Task: estimate the PET-OMAD-S (machine-learned potential) result for L12 Al$_3$Lu (Pm$\bar{3}$m, #221) (biaxial ε$_∥$ = +1%, (001) plane).
Answer: V/N 18.3 Å^3/atom

Q: What does PBEsol give for Cl$_6$Li$_2$NaRb (Pmm2, #25) (under an applied pressure of 4.5 GPa)?
A: The V/N is 19.5 Å^3/atom.

Task: estimate the PET-OMat-S (machine-learned potential) result for Ag$_3$Au$_2$In$_3$ (Pmm2, #25) (under an applied pressure of 4 GPa).
Answer: V/N 19.1 Å^3/atom

Task: estimate the SevenNet-l3i5 (machine-learned potential) result for Al$_2$As$_3$In$_4$N$_3$ (P3m1, #156).
Answer: V/N 20.1 Å^3/atom

Task: estimate the PBEsol result for GaS$_4$V (Cmmm, #65).
Answer: V/N 18.5 Å^3/atom

Task: estimate the PET-MAD-S 1.6+D3(BJ) (machine-learned potential) result for O$_5$S$_2$Ti$_2$Y$_2$ (I4/mmm, #139) (under an applied pressure of 4 GPa).
Answer: V/N 14.3 Å^3/atom

Q: What does r2SCAN+rVV10 give for Ni$_3$Zr (Pm$\bar{3}$m, #221)?
A: The V/N is 12.7 Å^3/atom.
When Ni3Zr (P63/mmc) is measured, the volume is 13.27 Å³/atom (diffraction).

Q: What does LDA give for AlCoRuTa (Pmmm, #47)?
A: The V/N is 13.4 Å^3/atom.

Task: estimate the BLYP result for C$_2$PbSi (R3m, #160).
Answer: V/N 15.3 Å^3/atom

Q: What does SevenNet-0 (machine-learned potential) give for cementite (Fe3C) (Pnma) (+1% uniaxial strain along [001])?
A: The V/N is 9.5 Å^3/atom.
Experimentally, unstrained Fe3C (Pnma) has a volume of 9.69 Å³/atom (260 K, diffraction).

Q: What does vdW-DF give for C$_3$GeTa$_4$ (P$\bar{4}$3m, #215)?
A: The V/N is 16.9 Å^3/atom.

Task: estimate the LDA result for Au$_2$Ga$_3$Ir$_2$Si$_3$ (Pm, #6).
Answer: V/N 15.9 Å^3/atom